{"compound": "Au2ZnSnSe4", "space_group": "I-42m", "method": "r2SCAN meta-GGA", "formation energy [eV atom⁻¹]": -0.27}
{"compound": "Tl6VNbO8", "space_group": "Amm2", "method": "DFT (PBE)", "mass density [g cm⁻³]": 7.087, "mean nearest-neighbor separation [Å]": 2.093, "a [Å]": 11.13, "b [Å]": 8.441, "lattice parameter c [Å]": 7.471, "average of the 4 shortest interatomic distances from the V site [Å]": 1.739}
{"compound": "Na₂Cu₂MoO₆", "space_group": "#5", "method": "DFT (PBEsol)", "mass density [g cm⁻³]": 4.519, "mean nearest-neighbor separation [Å]": 1.989, "a [Å]": 5.840, "b [Å]": 8.457, "lattice parameter c [Å]": 6.019, "angle between the a and c axes of the conventional cell [degrees]": 115.5}
{"compound": "ordered Hf₀.₇₅Zr₀.₂₅O₂", "space_group": "#115", "system": "(100)-plane biaxial strain: -0.75%", "method": "DFT (PBEsol)", "ΔE vs. the undeformed cell [meV atom⁻¹]": 1.410, "average of the two in-plane principal stresses (tension taken as positive) [GPa]": -2.452}
{"compound": "diamond-cubic Ge", "method": "DFT (PBE)", "V/N [Å³ per atom]": 24.6, "experimental value": "volume = 22.64 Å³/atom (298 K, diffraction)"}
{"compound": "Li2Mg4CoAu", "space_group": "R-3m", "system": "-1.2% uniaxial strain along [0001]", "method": "MACE-MPA-0 (machine-learned potential)", "V/N [Å³ per atom]": 16.8}
{"compound": "InAlO₃", "space_group": "#74", "method": "SevenNet-0 (machine-learned potential)", "remark": "without LO-TO splitting", "highest optical phonon frequency at Γ [cm-1]": 677}
{"compound": "HfTe₂", "space_group": "#164", "method": "optB88-vdW", "remark": "without LO-TO splitting", "highest optical phonon frequency at Γ [cm-1]": 174}
{"compound": "FeNbAs₂Cl₂", "space_group": "#187", "system": "under biaxial strain of +2% in the (0001) plane, other dimensions fixed", "method": "PBE+D3(BJ)", "theoretical bandgap [eV]": 0.00}
{"compound": "Rb2Pd3Te4", "space_group": "Fddd", "system": "+2% uniaxial strain along [100]", "method": "DFT (PBE)", "a [Å]": 7.047, "b [Å]": 11.86, "lattice parameter c [Å]": 28.75, "mass density [g cm⁻³]": 5.531, "mean nearest-neighbor separation [Å]": 2.936, "minimum distance from Te to its nearest neighbors [Å]": 2.649}
{"compound": "AlB₃N₃P", "space_group": "#8", "method": "MACE-MPA-0+D3(BJ) (machine-learned potential)", "K_0 [GPa]": 93}
{"compound": "SnSi3O8", "space_group": "Immm", "method": "DFT (PBE)", "electron effective mass m* [m_0]": 0.35}
{"compound": "CSi₁₁", "space_group": "#156", "method": "DFT (PBEsol)", "K_0 [GPa]": 99}
{"compound": "Ni₂Ge", "space_group": "#194", "system": "at 6 GPa", "method": "DFT (PBEsol)", "volume strain ε_V [%]": -2.772}
{"compound": "Th₅Sb₃", "space_group": "#193", "method": "DFT (PBEsol)", "V/N [Å³ per atom]": 29.4}
{"compound": "WMoS2Se2", "system": "sheet, +1.5% biaxial strain in its plane", "method": "HSE06@PBE", "theoretical E_g^dir [eV]": 2.000}
{"compound": "MnCd₃O₄", "space_group": "#123", "method": "MACE-MPA-0 (machine-learned potential)", "V/N [Å³ per atom]": 13.2}
{"compound": "W₃MoS₆Te₂", "space_group": "#6", "method": "optB88-vdW", "electron effective mass m* [m_0]": 0.66}
{"compound": "CoVOF₅", "space_group": "#144", "method": "PBE+U", "magnetization M [μB/atom]": 0.38}
{"compound": "SiC", "space_group": "#187", "system": "-2% [11̄00] uniaxial strain", "method": "r²SCAN+rVV10", "V/N [Å³ per atom]": 13.8, "experimental value": "unstrained SiC (27-layer polytype, R3m): volume = 10.34 Å³/atom (diffraction)"}
{"compound": "YGaAl2N4", "space_group": "P3m1", "method": "DFT (PBE)", "remark": "doubtful: the cell is unstable against strain in DFT", "C11 [GPa]": 261.4, "C12 [GPa]": 86.95, "C13 [GPa]": 93.44, "C33 [GPa]": 283.6, "C44 [GPa]": -18.22}
{"compound": "AgNbS₃", "space_group": "#146", "system": "ordered R3 structure with 75% unlike-atom pairs", "method": "DFT (PBEsol)", "mass density [g cm⁻³]": 4.940, "mean nearest-neighbor separation [Å]": 2.367}
{"compound": "MnNi₂Si", "space_group": "#123", "method": "DFT-LDA", "remark": "doubtful: the average over energy may be far from the value at the Fermi level itself, and can even change the other way", "density of states N(E) averaged over approximately E_F ± 0.4 eV [states/eV per atom]": 0.765}
{"compound": "WMoO5", "space_group": "I4mm", "method": "RPBE", "theoretical bandgap [eV]": 0.00}
{"compound": "ordered CdSe₀.₂₅Te₀.₇₅", "space_group": "#156", "method": "DFT (PBEsol)", "frequency of the lowest Γ-point optical mode (negative values denote imaginary frequencies) [cm-1]": 24.77}
{"compound": "Ga5AlP6", "space_group": "P3m1", "system": "+0.5% uniaxial strain along [1-100]", "method": "DFT (PBEsol)", "hole effective mass (harmonic mean over directions) [m_0]": 0.258}
{"compound": "HfVN₂", "space_group": "#123", "method": "SevenNet-0 (machine-learned potential)", "Voigt–Reuss–Hill shear modulus [GPa]": 57.31, "E_Hill [GPa]": 161.2, "C11 [GPa]": 346.6, "C12 [GPa]": 282.4, "C13 [GPa]": 177.1, "C33 [GPa]": 645.9}
{"compound": "ordered WS₁.₂₅Se₀.₇₅", "space_group": "#156", "method": "HSE06@PBE", "theoretical E_g^dir [eV]": 1.423}
{"compound": "ordered Sn₀.₅Ge₀.₅N", "space_group": "#46", "system": "(001)-plane biaxial strain: +1%", "method": "DFT (PBE)", "hole effective mass (harmonic mean over directions) [m_0]": 0.654, "ΔE vs. the undeformed cell [meV atom⁻¹]": 1.742, "average of the two in-plane principal stresses (tension taken as positive) [GPa]": 2.106}
{"compound": "CaI₂", "system": "two-dimensional (2D) nanosheet", "method": "HSE06@PBE", "theoretical E_g^dir [eV]": 5.794}
{"compound": "monoclinic TaTe₂", "space_group": "#12", "system": "-4.5% [100] uniaxial strain", "method": "PBE+D3(BJ)", "a [Å]": 13.84, "b [Å]": 3.663, "lattice parameter c [Å]": 9.275, "mass density [g cm⁻³]": 9.802, "mean nearest-neighbor separation [Å]": 2.730, "minimum distance from Ta to its nearest neighbors [Å]": 2.666, "experimental value": "TaTe2 (C2/m): a = 14.76, b = 3.63, c = 9.32 Å (X-ray diffraction at room temperature, on the paper's own axes); unstrained TaTe2 (C2/m): density = 9.4 g/cm³"}
{"compound": "NiCu", "space_group": "#187", "method": "DFT (PBE)", "formation energy [eV atom⁻¹]": 0.03}